DFT results

| formula | space group | case | theory | computed electronic band gap [eV] | observed |
|---|---|---|---|---|---|
| Li2SbNbO6 | R-3 | - | DFT-PBEsol | 2.81 | - |
| MgZn$_{2}$O$_{3}$ (magnesium zinc oxide) | P3m1 | - | PBE0 | 3.53 | MgZn2O3 (alloy, P63mc): band gap 3.99 eV (film, optical transmission) |
| Cu2Sc3GaO8 | R-3m | -1.5% biaxial strain in the (11-20) plane | DFT-PBE | 0.00 | - |
| AlB$_{5}$N$_{4}$Sb$_{2}$ | Cm | - | DFT-r2SCAN | 0.00 | - |
| β-GaS | P63/mmc | started as P63/mmc | GW (G₀W₀@PBE) | 2.34 | band gap 2.5 eV |
| Fe3Sn | P63/mmc | - | WC | 0.00 | - |
| zinc-blende aluminum nitride | - | +1% biaxial strain in the (111) plane | GW (G₀W₀@PBE) | 4.61 | unstrained AlN (zincblende, F-43m): band gap 5.34 eV |
| ordered Ta$_{0.5}$Nb$_{0.5}$C | P$\bar{6}$m2 | +2.4% biaxial strain in the (11-20) plane | SCAN | 0.00 | - |
| ZrSnO$_{4}$ (zirconium tin oxide) | Cmmm | - | HSEsol | 3.65 | - |
| beta-Si3N4 | P63/m | +1% uniaxial strain along [1-100] | DFT-PBE | 4.29 | unstrained Si3N4 (Fd-3m): band gap 4.85 eV (powder, soft X-ray emission and absorption) |
| BaSnHf2O6 | P4/mmm | - | DFT-r2SCAN | 3.55 | - |
| tausonite (strontium titanate) | - | -0.8% biaxial strain in the (001) plane | DFT-HSE06 | 3.24 | unstrained SrTiO3 (Pm-3m): band gap 3.2 eV (298 K) |
| hafnium diselenide | - | nanosheet | DFT-HSE06 | 1.18 | - |
| InGaS3 | C2/m | +2% biaxial strain in the (100) plane | PBE0@PBE | 2.10 | unstrained InGaS3 (P61): band gap 2.73 eV (imaging spectroscopic ellipsometry) |
| TaNbC | P3m1 | +3% biaxial strain in the (10-10) plane | RPBE | 0.00 | - |
| ordered Hf$_{0.5}$Zr$_{0.5}$O$_{2}$ | Pmmn | -1% biaxial strain in the (001) plane | HSE06@PBE | 6.30 | - |